NbIr2Co (Cmcm)
functional: DFT-PBEsol
volume: 13.7 Å³ per atom

ZnV<sub>3</sub> (Pm-3m), ferromagnetic (111) planes stacked antiferromagnetically
functional: DFT-PBEsol
density of states within about 0.4 eV of the Fermi level: 1.269 states/eV per atom
largest spin moment on one atom: 0.000 μB
energy relative to the ferromagnetic start: 0.99 meV per V atom

HgSnPb<sub>2</sub>Te<sub>4</sub> (R-3m)
functional: OFR2
remark: doubtful: it includes the strain energy of another functional's geometry
formation energy: -0.29 eV per atom

MgHgSe2 (R3m)
functional: revTPSS
formation energy: -0.72 eV per atom

Al<sub>4</sub>FeMn<sub>3</sub> (P4/mmm)
functional: DFT-PBEsol
formation energy: -0.27 eV per atom

Al<sub>8</sub>NbTi<sub>3</sub> (Cm)
functional: DFT-HSE06
remark: doubtful: it includes the strain energy of another functional's geometry
formation energy: -0.48 eV per atom

Cu3MnSe2S2 (Cmm2)
functional: PET-OMat-S (machine-learned potential)
shear modulus (Hill average): 15.10 GPa
Young's modulus (Hill average): 38.94 GPa
Poisson's ratio (Hill average): 0.289
longitudinal speed of sound in a polycrystal: 3.337 km/s
transverse speed of sound in a polycrystal: 1.817 km/s
elastic Debye temperature: 217.9 K

HIrS<sub>2</sub> (Pmn2<sub>1</sub>)
functional: r2SCAN+rVV10
hole mass (harmonic mean over directions): 0.305 m_e

Sn<sub>2</sub>Cd<sub>2</sub>PSb<sub>3</sub> (C2), biaxially strained by -1.2% in the (001) plane
functional: DFT-r2SCAN
energy relative to the unstrained cell: 2.403 meV/atom
mean in-plane stress, positive in tension: -0.935 GPa

Sc3TiPd4 (I4/mmm)
functional: PET-MAD-S 1.6 (machine-learned potential)
elastic constant C44: 39.46 GPa
Poisson's ratio (Hill average): 0.363
longitudinal speed of sound in a polycrystal: 4.607 km/s
transverse speed of sound in a polycrystal: 2.139 km/s
elastic Debye temperature: 277.2 K

Sc6TeO12 (R-3)
functional: DFT-HSE06
onset of strong absorption (10 per μm): 6.581 eV
reflectance at 589 nm: 10.47 %
refractive index at 589 nm: 1.957
extinction coefficient at 589 nm: 0.000
refractive index at 193 nm: 2.484

Mg<sub>2</sub>Hg<sub>2</sub>SeTe<sub>3</sub> (P3m1)
functional: DFT-PBEsol
calculated band gap: 0.00 eV

CaSrP<sub>4</sub> (C2), at a pressure of 1 GPa
functional: DFT-r2SCAN
lattice constant a: 6.702 Å
lattice constant b: 5.473 Å
lattice constant c: 7.488 Å
density: 3.173 g/cm³
mean distance to the nearest neighbour: 2.438 Å
shortest distance from Ca to its first shell of neighbours: 2.850 Å

V<sub>5</sub>S<sub>2</sub>Se<sub>4</sub>Te<sub>4</sub> (P3m1)
functional: rev-vdW-DF2
density of states within about 0.4 eV of the Fermi level: 0.783 states/eV per atom
spin polarisation near the Fermi level: 20.58 %
largest spin moment on one atom: 1.025 μB

PbO<sub>2</sub> (Fm-3m)
functional: DFT (LDA)
volume: 12.7 Å³ per atom
experiment: PbO2 (P42/mnm): volume 13.88 Å³/atom (diffraction)

GeSnSeTe (P63mc)
functional: DFT (LDA)
hole mass (harmonic mean over directions): 0.443 m_e

WAs2 (C2/m), +2.4% biaxial strain in the (100) plane
functional: vdW-DF
density of states within about 0.2 eV of the Fermi level: 0.383 states/eV per atom

ZrPbLa<sub>2</sub>O<sub>6</sub> (R3)
functional: DFT-PBEsol
onset of strong absorption (10 per μm): 3.243 eV
reflectance at 589 nm: 18.31 %
refractive index at 589 nm: 2.496
extinction coefficient at 589 nm: 0.000
refractive index at 193 nm: 2.110
extinction coefficient at 193 nm: 1.519

Cu
functional: DFT-HSE06
density of states within about 0.2 eV of the Fermi level: 0.219 states/eV per atom
mean Fermi velocity: 14.89 10⁵ m/s

Ga<sub>4</sub>Ni<sub>4</sub>Ru<sub>3</sub>FeMn<sub>4</sub> (P-43m)
functional: DFT-HSE06
remark: doubtful
formation energy: -0.34 eV per atom

GeCl<sub>2</sub>F<sub>3</sub>I (Cmce)
functional: HSE06+D3
remark: doubtful: it relaxed to a cell whose proportions differ from the given one's by over 8%
electron effective mass: 0.96 electron masses

Ru<sub>6</sub>AgPt (P2/m)
functional: WC
remark: doubtful: it includes the strain energy of another functional's geometry
formation energy: 0.18 eV per atom

Nb4W5Ta (P4/mmm)
functional: DFT-HSE06
density of states within about 0.2 eV of the Fermi level: 0.557 states/eV per atom

BaCoF6 (R-3m)
functional: TASK
magnetic moment: 0.62 μB per atom

MoHfSi (P-62m)
functional: PET-OMat-S (machine-learned potential)
lowest optical phonon at the zone centre (negative if imaginary): 90.83 cm⁻¹

C<sub>2</sub>N<sub>4</sub>O<sub>4</sub>S<sub>3</sub> (C2/c), at a pressure of 1.5 GPa
functional: HSE06+D3
calculated smallest direct gap: 2.649 eV
hole mass (harmonic mean over directions): 2.499 m_e

Sr<sub>3</sub>AsClBr<sub>2</sub> (P4/mmm), biaxially strained by -1% in the (001) plane
functional: DFT-HSE06
strain normal to the (001) plane: 0.254 %

Ga<sub>8</sub>P<sub>7</sub>Sb (I-42m), biaxially strained by -1.6% in the (001) plane
functional: WC
calculated smallest direct gap: 1.131 eV

6H-SiC, P63mc symmetry prior to optimization
functional: DFT-HSE06
remark: doubtful: it includes the strain energy of another functional's geometry
formation energy: -0.31 eV per atom
experiment: formation enthalpy -65.2 kJ/mol (6H, 298 K)

SnMg<sub>4</sub>SiO<sub>8</sub> (P3m1)
functional: rMS-RPBEl
calculated band gap: 3.18 eV

Sc2SbBi (R-3m)
functional: optB88-vdW
remark: doubtful: it includes the strain energy of another functional's geometry
formation energy: -0.88 eV per atom

SnZrLi<sub>8</sub>O<sub>8</sub> (Amm2)
functional: DFT-r2SCAN
formation energy: -2.36 eV per atom